First-principles data

| crystal | space group | system | functional | remark | result | observed |
|---|---|---|---|---|---|---|
| SnGe4SiN8 | I-4 | neutral N vacancy (next to 2 Ge and 1 Si), 28-atom cell | HSE06 | - | mean radial shift ⟨Δr⟩ of the defect's first neighbours (negative if inward) -0.006 Å; greatest distance moved by any host atom 0.212 Å | - |
| MgTaIrZn(110) surface | F-43m | 13.3 Å thick film | LDA | - | WF 4.57 eV | - |
| Cu3P | P63cm | Si substituting for P, 1 in 6 | r²SCAN | - | ΔE_sub -0.16 eV | - |
| Sr5As3 | P6_3/mcm | Ca dopant on a Sr site (3-fold site), 1 out of 20 | PBEsol | - | DOS near E_F (about ±0.4 eV) 0.269 states/eV per atom | - |
| Ta2Se3(110) surface | P2_1/m | 8.9 Å thick film | MACE-MPA-0 (machine-learned potential) | - | surface energy 0.99 J/m² | - |
| Zr2PdCu3In2 | P-4m2 | Zn dopant on an In site, 1 out of 8 | r²SCAN | - | lattice parameter a 4.528 Å; unit-cell edge length c 6.442 Å; mean distance between the dopant and its 14 nearest neighbours 2.904 Å; volumetric strain based on volume per atom -1.188 % | - |
| In2SSe2 | C2/m | - | HSE06+D3(BJ) | - | calculated E_g^dir 2.161 eV | - |
| Sc2HfP2(101) surface | P4/mbm | 12.7 Å thick film | HSE12 | - | DOS near E_F (about ±0.2 eV) 0.473 states/eV per atom | - |
| B3Si | Imma | Pt substituting for B (site 2 of 4), 1 in 24 | MACE-MPA-0 (machine-learned potential) | - | ΔE_sub 1.93 eV | - |
| Ta5WCo4 | P4/mmm | - | PBEsol | - | DOS near E_F (about ±0.4 eV) 1.130 states/eV per atom | - |
| ScHfIr2(110) surface | P4/mmm | 4.4 Å thick film | HSE06 | - | calculated energy gap 0.00 eV | - |
| KAgCdS2 | P2/c | neutral antisite Ag on the Cd sublattice, periodic cell with 30 atoms | HSE06 | - | calculated largest energy gap near the Fermi level 1.873 eV; calculated gap between the highest occupied and lowest unoccupied levels 0.743 eV; total magnetization of the cell 1 μ_B; maximum site-projected spin moment 0.204 μ_B | undoped KAgCdS2 (alloy, P-3m1): band gap = 1.92 eV (diffuse reflectance) |
| Ta3Mo2Rh | P4/mmm | - | PBEsol | - | minimum optical phonon frequency ω_min at the Γ point (imaginary modes negative) 71.93 cm-1 | - |
| Rb2MnHgCl6 | R-3 | - | r2SCAN+rVV10 | not the ground state; doubtful | hole eff. mass (directional harmonic avg.) 0.639 m0 | - |
| BaScAuS3 | P21/m | (010) surface, 5.9 Å film | r²SCAN | - | E_vac − E_CBM 3.30 eV | - |
| CaTi2WO8(100) surface | C2/m | 3.5 Å thick film | r²SCAN | - | calculated energy gap 0.74 eV | - |
| chalcopyrite AgGaSe2 | I-42d | Ru substituting for Ga, 1 in 10 | r²SCAN | - | total magnetization of the cell 1 μ_B; maximum site-projected spin moment 0.719 μ_B | - |
| Hf2ZrTiPd4Ge8 | I4mm | - | r2SCAN+SOC | - | DOS near E_F (about ±0.4 eV) 0.529 states/eV per atom; alloy formation enthalpy from the P4mm parent compounds HfTiPd2Ge4 and HfZrPd2Ge4 6.078 meV atom⁻¹ | - |
| BaRh2In(10-10) surface | P6_3/mmc | 12.0 Å thick film | r²SCAN | - | mean NN distance 2.675 Å; film thickness measured between the outermost atomic centers 11.00 Å; minimum distance between any two atoms 2.583 Å | - |
| PtNi2Cu3(0001) surface | R-3m | 6.3 Å thick film | r2SCAN+rVV10 | - | WF 5.06 eV | - |
| TiCuAl2(11-20) surface | R-3m | 7.1 Å thick film | LDA | doubtful: it includes the strain energy of another functional's geometry | surface energy 1.48 J/m² | - |
| ZnVAlO4 | Imma | Ti dopant on a vanadium site, 1 out of 4 | r2SCAN+rVV10 | - | DOS near E_F (about ±0.4 eV) 0.179 states/eV per atom; electron spin polarization in an energy window around E_F 98.59 %; total magnetization of the cell 7 μ_B; maximum site-projected spin moment 1.850 μ_B | - |
| EuPd3 | - | (111)-cut slab, approx. thickness 7 Å, Sc instead of the outermost Eu | HSE06 | - | calculated energy gap 0.00 eV | - |
| K2SiH6 | Fm-3m | neutral Si-site vacancy, 36-atom supercell, referenced to the pure elements | BLYP | - | ΔE_f 1.84 eV | - |